{"formula": "NbSe2ICl", "sg": "P-1", "xc": "DD-r2SCANH", "calculated widest gap near the Fermi level [eV]": 2.110, "calculated gap between filled and empty levels [eV]": 2.110}
{"formula": "AsSU", "sg": "P4/nmm", "xc": "GGA-PBEsol", "density of states within about 0.4 eV of the Fermi level [states/eV per atom]": 1.599, "spin polarisation near the Fermi level [%]": 69.03, "largest spin moment on one atom [μB]": 1.870, "observed": "ordered moment 1.24 μB (for U, by neutron scattering)"}